ordered Zr0.25Hf0.75Si0.5Ge0.5 (Pmm2), at 12 GPa by DFT-PBE -> average volume per atom 16.8 Å³/atom
Co2P (dicobalt phosphide) (Fm-3m) by DFT-PBE -> average volume per atom 11.4 Å³/atom; vs experiment: Co2P (Pnma): volume = 10.92 Å³/atom (diffraction)
rock-salt SnAs (Fm-3m) by SevenNet-0 (machine-learned potential) -> average volume per atom 24.7 Å³/atom
ordered InP0.75As0.25 (R3m) by GFN1-xTB (tight binding) -> average volume per atom 26.9 Å³/atom
ordered Mg0.5Zn0.5Se (Imma) by PET-OMat-S (machine-learned potential) -> average volume per atom 20.2 Å³/atom
CoSb6Se2 (P-62m) by DFT (LDA) -> average volume per atom 23.1 Å³/atom
Mn3HgSTe3 (P3m1) by DFT-PBEsol -> average volume per atom 28.7 Å³/atom
LuGaO3 (P6_3/mmc) by PET-OMAD-S (machine-learned potential) -> average volume per atom 11.9 Å³/atom
half-Heusler LuNiBi by DFT-PBEsol -> average volume per atom 20.9 Å³/atom
PbTiO2Te (P4/mmm) by DFT-r2SCAN -> average volume per atom 18.5 Å³/atom
La4Zr3O12 (R-3), -1.6% biaxial strain in the (10-10) plane by PET-MAD-S 1.6 (machine-learned potential) -> average volume per atom 13.5 Å³/atom
4H-carborundum (P6_3mc), started as P63mc by non-SCC DFTB (tight binding) -> average volume per atom 10.5 Å³/atom; vs experiment: SiC (R3m): volume = 10.36 Å³/atom (diffraction)
cubic titanium monocarbide, at 5 GPa by DFT-PBEsol -> average volume per atom 9.7 Å³/atom; vs experiment: TiC (Fm-3m) at ambient pressure: volume = 10.13 Å³/atom (diffraction)
ScYLu2O6 (R32) by PW91 -> average volume per atom 13.9 Å³/atom
ordered Ge0.75Si1.25C (Pm), at 10 GPa by MACE-MPA-0 (machine-learned potential) (remark: doubtful: it relaxed to a cell whose proportions differ from the given one's by over 8%) -> average volume per atom 12.9 Å³/atom
CuScS2 (I-42d) by PET-MAD-S 1.6+D3(BJ) (machine-learned potential) -> average volume per atom 20.5 Å³/atom; vs experiment: CuScS2 (P3m1): volume = 18.40 Å³/atom (diffraction)